Formula & Space group & Theory & Volume per atom [Å³/atom] & experiment \\
\hline
NaPb3SbS5 & P1 & r2SCAN+rVV10 & 25.3 & - \\
ordered Mg0.125Cd0.875O & P3m1 & r²SCAN & 15.6 & - \\
LiSiSb & F-43m & r²SCAN & 19.5 & - \\
cesium bismuth oxide Cs2Bi2O5 & P4/mmm & r²SCAN & 19.9 & - \\
indium gallium oxide In2Ga4O9 & P-3c1 & r²SCAN & 10.7 & - \\
Ca-Cu-Ga compound CaCu3Ga2 & Cmmm & PBEsol & 15.5 & - \\
NaAuTe & P21/m & r²SCAN & 29.9 & NaAuTe (P63/mmc): volume 25.54 Å³/atom (diffraction) \\
Cs2HfSe2S & C222_1 & r2SCAN+rVV10 & 35.1 & - \\